Computed values

formula	space group	system	lab value	method	result
In3Al2AsSb4	#160	-	-	r²SCAN	ΔEf -0.28 eV/atom
MgHgSe2	#156	-	-	SOGGA11	lowest optical phonon frequency at Γ (imaginary shown as negative) 26.85 cm-1
Cd2AsBr	#122	-	-	r²SCAN	average electron effective mass 0.11 m_0
SrLaPd2Sb2	#164	-	-	OFR2	ΔEf -1.09 eV/atom
Ti2SnGeO8	#65	-	-	GGA-PBEsol	static refractive index n(0) averaged over directions 2.425
K2PtP2	#63	-	-	GGA-PBEsol	average volume per atom 25.8 Å3/atom
α-SnS	Pnma	-	volume = 24.54 Å³/atom (diffraction)	MACE-MPA-0 (machine-learned potential)	average volume per atom 26.1 Å3/atom
ZnAg2TiS4	#82	-	-	RS-DDH+SOC	calculated minimum vertical band gap 2.474 eV
CaF2 (calcium fluoride)	#136	-	CaF2 (fluorite, Fm-3m): smallest direct gap = 11.7 eV (single crystal, Γ15-Γ1 interband transition, above exciton peak, reflection spectra)	AM05	calculated minimum vertical band gap 6.984 eV
GaY2BP4	Pm	-	-	GGA-PBEsol	calculated energy gap 0.00 eV
InAl3Ga3P4Sb3	#8	biaxial ε∥ = -1.5%, (001) plane	-	GGA-PBEsol	calculated energy gap 0.23 eV
SrCaSe4	#13	-	-	SCAN+rVV10	average volume per atom 28.3 Å3/atom
CrCo2In Heusler alloy	-	at the lattice parameters of TiCo2In	-	LDA	calculated energy gap 0.00 eV
arsenopyrite-type iridium pernitride	-	uniaxially strained by -0.75% along [100]	-	B3LYP+SOC	strain energy per atom 1.218 meV/atom; uniaxial stress (tension positive) -5.558 GPa
CuNiSn4	#166	-	-	LDA	lowest optical phonon frequency at Γ (imaginary shown as negative) 67.03 cm-1
LaAl2B2	#164	-	-	r2SCAN+D3(BJ)	density of states within about 0.2 eV of the Fermi energy 0.463 states/eV per atom